Simulation summary

compound, space group, system, theory, result, experimental value
Re3TiS4Te4, R3m, -, r2SCAN meta-GGA, energy of formation -0.59 eV/atom, -
YCr2AlO6, R3, -, HSE06 hybrid DFT, elastic constant C44 115.2 GPa; largest spin moment on one atom 2.615 μB; Poisson's ratio (Hill average) 0.287; longitudinal speed of sound in a polycrystal 8.258 km/s; transverse speed of sound in a polycrystal 4.510 km/s; elastic Debye temperature 688.0 K, -
NaAlAsH, P63mc, -, MACE-MPA-0 (machine-learned potential), elastic constant C44 15.66 GPa; Poisson's ratio (Hill average) 0.266; longitudinal speed of sound in a polycrystal 4.856 km/s; transverse speed of sound in a polycrystal 2.740 km/s; elastic Debye temperature 340.4 K, -
scheelite-type ZrGeO4, -, +4.5% shear deformation between [100] and [001], mBJ, calculated smallest direct gap 5.375 eV, -
InGa2BP4, R3m, -, GFN1-xTB (tight binding), volume 20.6 Å³/atom, -
Pt4GeTe5, R-3m, -, HSE06 hybrid DFT, density of states within about 0.2 eV of the Fermi level 0.396 states/eV per atom, -
CaPtGe2, R-3m, -, RPA@r2SCAN, energy of formation -0.61 eV/atom, -
WSe2, Pmn21, under 8 GPa, r2SCAN+rVV10, volume 18.9 Å³/atom, WSe2 (P63/mmc) at ambient pressure: volume 20.15 Å³/atom (diffraction)